Computed values

DFT (LDA) predicts that O incorporated on the N sublattice (site 4 of 4) in InSc<sub>2</sub>N<sub>3</sub> [P-3m1] (16.7% O) has a cell parameter a of 3.191 Å, a unit-cell parameter c of 15.61 Å, an avg. dopant–NN distance (6 neighbors) of 2.361 Å and a change in average atomic volume of 0.936 %. PET-OMat-S (machine-learned potential) gives LaFe2Ir2As12 [C2/m] a bulk elastic modulus of 120 GPa. DFT (r2SCAN) gives a neutral Si vacancy (site 2 of 2) in GeSi<sub>3</sub>O<sub>8</sub> [C2] (24-atom cell, from the pure elements) a defect formation energy of 16.63 eV. DFT (LDA) gives P incorporated on the Se sublattice in HgCd<sub>3</sub>SeTe<sub>3</sub> [R3m] (1 in 4) a cell parameter a of 8.914 Å, a unit-cell parameter c of 10.94 Å, an avg. dopant–NN distance (4 neighbors) of 2.467 Å and a change in average atomic volume of -1.140 %. DFT (PBE) predicts that scheelite-type LuVO4 [I41/a] has a highest phonon frequency at q = 0 for the cell used in the calculation of 806.9 cm-1. rVV10 gives a sheet of PtMoS<sub>3</sub>Se [Pm] (2 layers) a cleavage energy E<sub>cl</sub> of 0.44 J/m^2. MS2 predicts that the (101) surface plane of Hg<sub>2</sub>Mg [I4/mmm] (10.5 Å film) has a workfunction of 4.23 eV. PBE0@PBE gives the (11-20) surface of Sr2F3Cl [R3m] (4.2 Å film) an E<sub>vac</sub> − E<sub>CBM</sub> of 1.07 eV. DFT (PBEsol) predicts that neutral H at an interstitial site in monoclinic NiNaO<sub>2</sub> (36-atom cell) has a DOS near E<sub>F</sub> (about ±0.4 eV) of 0.358 states/eV per atom, a spin polarization P close to the Fermi level of 56.98 %, a net spin magnetisation per cell of 8 Bohr magnetons and a largest local magnetic moment (spin contribution) of 0.758 Bohr magnetons. rSCAN predicts that the (11-20) surface plane of wurtzite BeSe [P6<sub>3</sub>mc] (3.7 Å film) has a valence band maximum below the vacuum level of 6.81 eV. PBE+D3(BJ) gives P incorporated on the S sublattice (site 3 of 3) in MoWS<sub>3</sub>Te [P3m1] (1 in 12) a cell parameter a of 3.244 Å, a unit-cell parameter c of 12.31 Å, an avg. dopant–NN distance (3 neighbors) of 2.444 Å and a change in average atomic volume of -0.863 %. DFT (LDA) gives a sheet of InTe [R3m] (3 layers) (remark: doubtful) an E<sub>vac</sub> − E<sub>CBM</sub> of 4.58 eV. DFT (PBEsol) gives the (001) surface of TaW2 [Fmmm] (13.5 Å film) a surface formation energy of 3.49 J/m^2. DFT (PBEsol) gives the (010) surface plane of MnP-type PdSi [Pnma] (6.9 Å film) a surface formation energy of 1.62 J/m^2. DFT (PBEsol) predicts that the (110) surface plane of MgHgS<sub>2</sub> [P4/mmm] (8.0 Å film) has an average nearest-neighbor distance ⟨d<sub>NN</sub>⟩ of 2.620 Å, an extent of the slab's atomic coordinates along the surface normal of 5.618 Å and a shortest interatomic contact of 2.494 Å. DFT (PBEsol) predicts that TaTiO<sub>4</sub> [I-4m2] has a magnetic moment of 0.13 μ_B/atom. r²SCAN+rVV10 gives NiTiSi<sub>2</sub> [P4/mmm] a DOS near E<sub>F</sub> (about ±0.4 eV) of 0.487 states/eV per atom. RPBE gives NiCoSi<sub>4</sub> [R-3m] a DOS near E<sub>F</sub> (about ±0.4 eV) of 0.193 states/eV per atom. DFT (r2SCAN) gives the (11-20) surface plane of SnPbSSe [P3m1] (4.1 Å film) a valence band maximum below the vacuum level of 5.04 eV. r²SCAN+rVV10 predicts that Se incorporated on the P sublattice in SnPbPCl [R3m] (1 in 7) has a DOS near E<sub>F</sub> (about ±0.4 eV) of 0.136 states/eV per atom. DFT (PBE) gives Hg incorporated on the Zn sublattice in Zn<sub>2</sub>Ag<sub>3</sub> [R-3m] (1 in 14) a DOS near E<sub>F</sub> (about ±0.4 eV) of 0.285 states/eV per atom. PET-MAD-S 1.6 (machine-learned potential) predicts that GaIn<sub>4</sub>Sb<sub>5</sub> [Cm] has a lowest optical-branch frequency at the BZ center (negative for an imaginary mode) of 42.89 cm-1. hybrid DFT (HSE06) predicts that a sheet of CrCoS<sub>2</sub>Br<sub>2</sub> has a largest local magnetic moment (spin contribution) of 2.734 Bohr magnetons. r²SCAN+rVV10 predicts that Sn<sub>3</sub>Mn<sub>6</sub>MgGe<sub>3</sub> [P-6m2] has a DOS near E<sub>F</sub> (about ±0.4 eV) of 0.487 states/eV per atom, a spin polarization P close to the Fermi level of -0.26 % and a largest local magnetic moment (spin contribution) of 2.849 Bohr magnetons. HSE06@PBE gives the (11-20) surface of ZnHfSb2 [R3m] (4.5 Å film) a calculated E<sub>g</sub> of 1.19 eV. DFT (r2SCAN) gives the (010) surface plane of TiHf<sub>2</sub>CN<sub>2</sub> [Imm2] (4.5 Å film) a workfunction of 2.43 eV. DFT (LDA) predicts that the (010) surface plane of Co<sub>2</sub>AsSb [Cm] (16.4 Å film) has a workfunction of 5.01 eV. Measurements on GeS (orthorhombic (GeS-type, Pnma)) find an ionisation energy of 5.7 eV (photoemission). DFT (r2SCAN) gives a sheet of orthorhombic GeS [Pnma] (3 layers) a valence band maximum below the vacuum level of 5.14 eV. DFT (PBEsol) predicts that Sr4HfNb3O12 [P-1] has a DOS near E<sub>F</sub> (about ±0.4 eV) of 0.240 states/eV per atom and a ΔH<sub>mix</sub> relative to SrHfO<sub>3</sub> (Pnma) and SrNbO<sub>3</sub> (Pnma) of 17.73 meV atom⁻¹. PBE+D3(BJ) predicts that In<sub>8</sub>Se<sub>7</sub>S [Pm] has an arithmetic mean of the Voigt and Reuss shear moduli of 14.10 GPa, a modulus of elasticity (Hill average) of 36.01 GPa and a Poisson's ratio (Voigt–Reuss–Hill average) of 0.277. DFT (PBEsol) predicts that Ti<sub>3</sub>ZrO<sub>8</sub> [Cm] has a ΔH<sub>f</sub> of -3.23 eV/atom. In experiments on KF (Fm-3m), the formation enthalpy is -134.46 kcal/mol (rock-salt). DFT (r2SCAN) predicts that KF [Fm-3m] (remark: doubtful: it includes the strain energy of another functional's geometry) has a ΔH<sub>f</sub> of -2.94 eV/atom.